Computed values

HSE06 predicts that NbON [I4_1md, No. 109] has a calculated smallest direct band-gap energy Eg,dir of 2.48 eV. As measured, NbON (P21/c) has a band gap of 2.1 eV (film). r2SCAN predicts that Pb2Si3O8 [I-43m, No. 217] has a calculated smallest direct band-gap energy Eg,dir of 3.36 eV. HSE06 gives CsLiMnS2 [I-4m2] a calculated smallest direct band-gap energy Eg,dir of 3.94 eV. HSE06 predicts that Cd2SnO4 [Pbam] has a calculated smallest direct band-gap energy Eg,dir of 2.14 eV.